Simulation summary

We ran PBEsol on the (10-10) surface of Cd5ZnTe6 in P31m (6.8 Å film) and found that its VBM depth below vacuum is 5.43 eV. We ran HSE12 on α-CuAlBr4 in P-42c and found that its theoretical E_gap is 4.42 eV. When it is measured, the optical gap is 4.39 eV (powder, diffuse reflectance onset). When Au at the Nb position in Nb3Te4 in P6_3/m, No. 176 (1-in-12 replacement) is calculated with TM (remark: doubtful: it includes the strain energy of another functional's geometry), the substitution energy is 2.00 eV. When the (110) surface of Sr2Zr3O8 in C2/m (16.9 Å film) is calculated with HISS (remark: doubtful: it includes the strain energy of another functional's geometry), the specific surface energy is 1.09 J m⁻². We ran PBEsol on the (11-20) face of MgCdZn2Te4 in P3m1, No. 156 (thickness t = 6.6 Å) and found that its VBM depth below vacuum is 5.58 eV. We ran HSE06 on the (010) face of Pb4SnS3Se2 in Cm, No. 8 (thickness t = 8.4 Å) and found that its average nearest-neighbor distance ⟨d_NN⟩ is 2.713 Å, its film thickness (nucleus to nucleus) is 6.770 Å and its minimum nearest-neighbour distance is 2.587 Å. When the (101) surface of WRh3Al2 in P4/mmm (11.0 Å film) is calculated with HSEsol, the density of states within about 0.2 eV of the Fermi energy is 0.264 states/eV per atom. We ran r²SCAN on Ni at the Al position (11-fold site) in δ-Pd2Al3 (1-in-27 replacement) (remark: doubtful) and found that its substitution energy is 1.77 eV. When AgCu9 in P4/mmm, No. 123 is calculated with MEAM (force field), the cell volume per atom is 12.3 Å³ per atom. We ran r²SCAN on Ti at the Ta position (6-fold site) in Ta4AlC3 MAX phase (12.5% Ti doping) and found that its a-axis lattice constant is 3.108 Å, its c lattice constant is 24.13 Å, its average bond length at the dopant site (6 nearest neighbors) is 2.196 Å and its change in cell volume per atom is -1.265 %. We ran HSE06 on Bi at the Ni position in B20 nickel monosilicide in P2_13, No. 198 (1-in-16 replacement) (remark: doubtful: the average over energy may be far from the value at the Fermi level itself, and can even change the other way) and found that its density of states within about 0.4 eV of the Fermi energy is 0.284 states/eV per atom. We ran r²SCAN on the (100) face of YRh2Sn in I4/mmm, No. 139 (thickness t = 4.5 Å) and found that its average nearest-neighbor distance ⟨d_NN⟩ is 2.643 Å, its film thickness (nucleus to nucleus) is 2.670 Å and its minimum nearest-neighbour distance is 2.625 Å. We ran PET-MAD-S 1.6 (machine-learned potential) on YPdBC in P4/nmm and found that its bulk elastic modulus is 148 GPa. We ran r²SCAN on a neutral Al vacancy (site 1 of 3) in WAl3 in Pmm2 (32-atom cell) and found that its density of states within about 0.4 eV of the Fermi energy is 0.360 states/eV per atom. We ran r2SCAN+SOC on Au substituting for Ag in Ag3Te in Pm-3m (1 in 24) and found that its density of states within about 0.4 eV of the Fermi energy is 0.211 states/eV per atom. We ran PET-OMat-S (machine-learned potential) on Ca2H3Br in P-3m1, No. 164 and found that its cell volume per atom is 15.3 Å³ per atom. When the (010) face of Au2Zn3 in Fdd2, No. 43 (thickness t = 13.2 Å) is calculated with r²SCAN (remark: doubtful), the density of states within about 0.2 eV of the Fermi energy is 0.258 states/eV per atom. When a neutral missing Si atom (next to 3 Ge, 4 Mo, 2 Si and 1 V) in VMo3Ge5Si3 in Pm, No. 6 (24 atoms per supercell) is calculated with PBEsol, the density of states within about 0.4 eV of the Fermi energy is 0.490 states/eV per atom. When the (110) face of aluminum selenide in Imm2, No. 44 (thickness t = 18.1 Å) is calculated with TASK, the E_vac − E_CBM is 3.34 eV. We ran r2SCAN+D3(BJ) on the (10-10) face of ScAl5N6 in P31m, No. 157 (thickness t = 4.8 Å) and found that its E_vac − E_CBM is 3.14 eV. When the (0001) face of lithium arsenide in P6_3/mmc, No. 194 (thickness t = 7.8 Å) is calculated with HSE06, the theoretical E_gap is 1.84 eV. When Pb5S4Se in I4/m is calculated with HSE06, the theoretical E_gap is 0.87 eV. When Li4CuNCl2 in Immm, No. 71 is calculated with PET-MAD-S 1.6+D3(BJ) (machine-learned potential), the arithmetic mean of the Voigt and Reuss shear moduli is 27.03 GPa, the Hill-averaged Young's modulus is 66.65 GPa, the ν (Hill average) is 0.233, the longitudinal wave speed c_L in a polycrystal is 5.693 km/s, the transverse sound velocity v_t of the polycrystalline aggregate is 3.359 km/s and the θ_D from elastic constants is 446.6 K. We ran r²SCAN on the (010) surface of TaWMo2 in Imm2 (6.7 Å film) and found that its density of states within about 0.2 eV of the Fermi energy is 0.937 states/eV per atom.